Al4C2Si (R3m, rhombohedral) / DFT-LDA / heat of formation 0.19 eV/atom
SrAl2HfO6 (P4/mmm) / DFT (PBEsol) (remark: doubtful: it includes the strain energy of another functional's geometry) / heat of formation -2.98 eV/atom
Ta3S2 (Aem2, orthorhombic), -1.5% equibiaxial strain in (100) / CHGNet 0.3.0 (machine-learned potential) / E_strained − E_unstrained 2.319 meV atom⁻¹ / average in-plane normal stress (+ tensile, − compressive) -1.361 GPa
Hf3ZrO8 (P-4m2, tetragonal), +1% equibiaxial strain in (110) / DFT (PBE) / E_strained − E_unstrained 2.333 meV atom⁻¹ / average in-plane normal stress (+ tensile, − compressive) 3.596 GPa
MgGeO3 (C2/m), +1.5% uniaxial strain along [100], other dimensions held / HSE06@PBE / calculated electronic band gap 4.44 eV [lab value: unstrained MgGeO3 (Pbca): optical gap = 5.68 eV (polycrystal, 295 K, diffuse reflectance)]
Al5BN6 (R3, rhombohedral), +0.5% equibiaxial strain in (0001) / PET-OMAD-S (machine-learned potential) / average volume per atom 9.7 Å³/atom
NaCu2VF7 (C2/m, monoclinic) / PBE+U / net magnetization 0.00 μB per atom
cubic Li3Bi / DFT-LDA / calculated electronic band gap 0.40 eV [lab value: band gap = 0.7 eV (thermal gap)]
Ti3VWC5 (R3m, rhombohedral) / PET-OMat-S (machine-learned potential) / heat of formation -0.64 eV/atom
SnGeSi4N8 (Pm), -0.5% biaxial strain in the (001) plane / DFT (PBE) / distance from Ge to its farthest first-shell neighbor 1.897 Å / strain perpendicular to the (001) plane 0.381 %
Fe3AlH (Pm-3m, cubic), ferromagnetic configuration / SCAN / net magnetization 1.38 μB per atom
AlNbAs2Br2 (P2/m) / PBE+D3(BJ) / electronic DOS in a window of about ±0.2 eV centered on the Fermi energy 0.479 states/eV per atom